Computed values

DFT (PBEsol) predicts that WTa$_{2}$SiC$_{4}$ (P3m1) (-1.6% biaxial strain parallel to (0001)) has a N(E) within ~0.2 eV of E$_{F}$ of 0.487 states/eV per atom, a strain energy of 6.671 meV/atom and an avg. in-plane stress (+ = tension) of -5.509 GPa.
LAK gives FeSi2 (P4/mmm) (+1% uniaxial strain along [001]) a N(E) within ~0.2 eV of E$_{F}$ of 0.381 states/eV per atom, a mean Fermi velocity ⟨v$_{F}$⟩ of 2.627 10⁵ m/s, a strain energy of 1.715 meV/atom and a longitudinal stress in uniaxial tension (+) or compression (−) of 4.415 GPa.
hybrid DFT (HSE06) predicts that tetragonal CoRh$_{2}$Sb has a N(E) within ~0.2 eV of E$_{F}$ of 0.249 states/eV per atom, a spin polarisation near the Fermi level of -6.08 % and a largest single-site spin moment (m$_{max}$) of 2.319 μB. When it is measured, the ordered moment is 1.95 μB (single crystal, for Co, 25 K, XMCD sum rules).
BEEF-vdW gives LuGa2Ge2 (I4/mmm) (on the lattice of LaGa2Ge2) a N(E) within ~0.2 eV of E$_{F}$ of 0.407 states/eV per atom.